Computed values

Q: What does DFT-HSE06 give for Ta2ZnO6 in P42/mnm (+1.5% equibiaxial strain in (100), other strain components zero)?
A: The computed band gap Eg is 4.30 eV.
As measured, unstrained Ta2ZnO6 (Pbcn) has a band gap of 4.36 eV.

Task: estimate the GLLB-SC result for GaLiK2F6 in Fm-3m (at 7.5 GPa) (remark: doubtful).
Answer: directionally averaged hole effective mass (harmonic mean) 0.684 m_0

Task: estimate the PET-MAD-S 1.6 (machine-learned potential) result for rhombohedral LaGaO3 in R-3c (+5.4% shear strain between [0001] and [1-100]).
Answer: ΔE vs. the undeformed cell 7.901 meV atom⁻¹ and shearing stress (τ) 4.190 GPa

Task: estimate the DFT-PBEsol result for CuCo7N2 in P4/mmm.
Answer: ΔEf -0.04 eV per atom

Q: What does vdW-DF give for Au3Ba2 in R-3m (remark: doubtful: it includes the strain energy of another functional's geometry)?
A: The ΔEf is -0.83 eV per atom.

Task: estimate the DFT-PBEsol result for MnGeSe4 in C2/m (lattice parameters set to MnGeS4 values).
Answer: density of states within about 0.2 eV of the Fermi energy 0.348 states/eV per atom, spin polarization ratio near the Fermi energy -5.38 % and maximum local spin moment 2.961 μ_B

Q: What does DFT-r2SCAN give for Pd2AgCo3Sb6 in R-3?
A: The density of states within about 0.4 eV of the Fermi energy is 0.594 states/eV per atom.

Task: estimate the DFT-r2SCAN result for Ga3Ni4Mg in R-3m.
Answer: cell volume per atom 12.2 A^3/atom

Task: estimate the MVS result for HgCdBeSe3 in P3m1 (-1% equibiaxial strain in (0001)).
Answer: electron band mass 0.16 m_0

Task: estimate the DFT-r2SCAN result for Co2Cr in Cmcm (-1% equibiaxial strain in (001)).
Answer: first-shell Cr bond distance (max.) 2.437 Å and εzz (z normal to the (001) plane) 0.586 %

Q: What does MS-B86bl give for FeLaSe3 in Pnma (remark: doubtful: it includes the strain energy of another functional's geometry)?
A: The ΔEf is -1.04 eV per atom.

Task: estimate the DFT-r2SCAN result for ZrSc2Sr3O9 in P-3m1 (lattice parameters set to Ba3Sc2ZrO9 values).
Answer: density of states within about 0.4 eV of the Fermi energy 0.732 states/eV per atom

Q: What does DFT (LDA) give for RhMnNi2Se8 in C2/m (remark: not the ground state)?
A: The density of states within about 0.4 eV of the Fermi energy is 0.500 states/eV per atom, the spin polarization ratio near the Fermi energy is -12.08 % and the maximum local spin moment is 2.667 μ_B.

Task: estimate the DFT-PBEsol result for thortveitite-type In2Si2O7 (at 3 GPa).
Answer: cell volume per atom 11.8 A^3/atom
Experimentally, In2Si2O7 (C2/m) at ambient pressure has a volume of 11.89 Å³/atom (300 K, diffraction).

Q: What does DFT-PBEsol give for Sc2La4O in I4/mmm?
A: The cell volume per atom is 29.0 A^3/atom.

Task: estimate the DFT-PBEsol result for HfBi12O20 in I23 (+3.6% equibiaxial strain in (001)).
Answer: electron band mass 0.52 m_0